Simulation summary

r²SCAN gives L10 PdPt in P4/mmm a density of 16.58 g/cm³, a mean distance to the nearest neighbour of 2.771 Å, a mean distance from Pd to its 12 nearest neighbours of 2.774 Å and a mean distance from Pt to its 12 nearest neighbours of 2.774 Å. PBEsol predicts that ZrTaC2 (zirconium tantalum carbide) in P4/mmm has a density of 10.47 g/cm³, a mean distance to the nearest neighbour of 2.263 Å, a mean distance from Zr to its 6 nearest neighbours of 2.273 Å and a mean distance from Ta to its 6 nearest neighbours of 2.273 Å. PBEsol predicts that Na3LiO2 (sodium lithium oxide) in Pn-3m has a density of 2.328 g/cm³, a mean distance to the nearest neighbour of 2.321 Å, a lattice constant a of 5.360 Å, a mean distance from Li to its 4 nearest neighbours of 2.321 Å and a mean distance from Na to its 4 nearest neighbours of 2.321 Å. PBEsol predicts that CaMg2SbAs in P3m1 (3 + 3 superlattice) has a density of 3.736 g/cm³, a mean distance to the nearest neighbour of 2.816 Å, a lattice constant a of 4.492 Å, a lattice constant c of 21.77 Å, a mean distance from Sb to its 7 nearest neighbours of 2.975 Å and a mean distance from As to its 7 nearest neighbours of 2.877 Å. PBEsol predicts that SrCd2Ga2 intermetallic in I4/mmm has a density of 6.595 g/cm³, a mean distance to the nearest neighbour of 2.770 Å, a lattice constant a of 4.488 Å, a lattice constant c of 11.30 Å and a mean distance from the Ga site to its 5 nearest neighbours of 2.694 Å. PBEsol gives LaRhGa3 intermetallic in I4mm a density of 7.770 g/cm³, a mean distance to the nearest neighbour of 2.598 Å, a lattice constant a of 4.293 Å, a lattice constant c of 10.46 Å and a mean distance from the Ga site to its first shell of neighbours of 2.552 Å. r²SCAN gives BaCu2Se2 (barium copper selenide) in I4/mmm a density of 6.518 g/cm³, a mean distance to the nearest neighbour of 2.680 Å, a lattice constant a of 4.040 Å, a lattice constant c of 13.18 Å and a mean distance from the Se site to its 4 nearest neighbours of 2.504 Å. In experiments on it, a = 4.04 Å. PBEsol predicts that LiBiSe2 (lithium bismuth selenide) in R-3m has a density of 6.630 g/cm³, a mean distance to the nearest neighbour of 2.829 Å, a lattice constant a of 4.080 Å, a lattice constant c of 19.49 Å and a mean distance from the Li site to its 6 nearest neighbours of 2.796 Å.